With DFT-HSE06, we obtain for mercury(I) perrhenate in P2_1/c a theoretical minimum vertical gap between the valence and conduction bands of 3.60 eV and a theoretical E_g (with SOC) of 3.58 eV.
Calculations on the (001) face of ZrNiBC in P4/nmm (spin-unpolarized) with DFT-r2SCAN yield a WF of 4.05 eV.
With DFT-r2SCAN, we obtain for a B interstitial defect in HfTaN2 in Pbcm (remark: with one N atom pushed out of its site) a binding energy of a single interstitial B atom of -3.07 eV and a volume change on inserting one B atom of 12.3 Å^3.
With r2SCAN+rVV10, we obtain for Cu2BeSiTe4 in I-4 an average volume per atom of 24.7 A^3/atom.
With DFT-PBEsol, we obtain for baddeleyite-type tantalum oxynitride a formation energy from the elements of -2.04 eV/atom.
In the lab, TaFe2 (P63/mmc) shows a band gap of 0 eV (metallic, no gap). With r2SCAN+DMFT at 600 K with a fixed double counting, paramagnetic, we obtain for C14 Laves phase TaFe2 (double counting: fixed, kelvin: 600) an E_g (DMFT, paramagnetic) of 0.0 eV.
Calculations on Hf2Zr2C3 in P4/mmm with DFT-r2SCAN yield a density ρ of 9.45 g/cm^3, a decomposition energy (negative if stable) of 153 meV per atom, a cohesive energy E_c of 7.54 eV/atom and a D(E_F) of 0.23 per eV per atom.
With r2SCAN+rVV10, we obtain for HgCd2SeS2 in Cmc21 a bulk modulus B_0 of 59 GPa.
With DFT-PBEsol, we obtain for CuPt-ordered GaAlAs2 a theoretical band gap of 0.82 eV.
Calculations on the (100) face of Cu8Ge in I4/mmm with DFT-PBEsol yield a WF of 4.73 eV.
Calculations on RbLiCdO2 in C2/m with DFT-r2SCAN yield an average volume per atom of 15.7 A^3/atom.
Calculations on La2Pd4Al3 in Cmce with DFT-r2SCAN yield a ρ(300 K) of 155.2 micro-ohm cm.
With DFT-r2SCAN, we obtain for the (001) surface of SrLa2O4 in Pnma an ionization energy of 5.32 eV.
Calculations on AcTe in Fm-3m with r2SCANh yield a formation energy from the elements of -1.82 eV/atom.
Calculations on Os on V's site in Zn6VO4(PO4)3 in P1 with the study of a defect (r2SCAN, against HSE06's band edges) yield a ΔE_f of the defect at midgap under optimal growth conditions for its formation of 1.97 eV.
Calculations on SnSi15F64 in P-43m with DFT-HSE06 yield a theoretical band gap of 7.77 eV.
With DFT-r2SCAN, we obtain for Ti4Ta2C5 in C2/m a magnetization M of 0.00 μB per atom.
With HSE06+D3, we obtain for InGeSe in R-3m a formation energy from the elements of -0.39 eV/atom.
With DFT-r2SCAN, we obtain for a H interstitial defect in zircon (ZrSiO4) a binding energy of a single interstitial H atom of -3.17 eV, a volume change on inserting one H atom of 6.1 Å^3 and a change in total magnetic moment of the cell on adding one H atom of 0.99 Bohr magnetons.
With r2SCANh, we obtain for Y7InCr8Te8O48 in P-1 a formation energy from the elements of -2.30 eV/atom.
Calculations on the (011) face of barium superoxide in P-1 with DFT-r2SCAN (remark: perhaps lowered by a distortion) yield an E_surf of 0.25 J m⁻².
Calculations on the (010) face of olivine-type LiScSiO4 with r2SCAN+rVV10 (remark: may be polar) yield an E_surf of 1.72 J m⁻².
Calculations on the (001) face of La3B2N3 in P2/m with DFT-r2SCAN yield an E_surf of 0.87 J m⁻².
As measured, AlAs (F-43m) has an ionisation energy of 6 eV. As measured, AlAs (zincblende, F-43m) has an electron affinity of 3.5 eV (298 K). With DFT-r2SCAN, we obtain for the (110) face of aluminum arsenide a depth of the conduction band minimum below the vacuum level in semilocal DFT of 3.77 eV and an ionization energy (IE) calculated with a semilocal XC functional of 5.59 eV.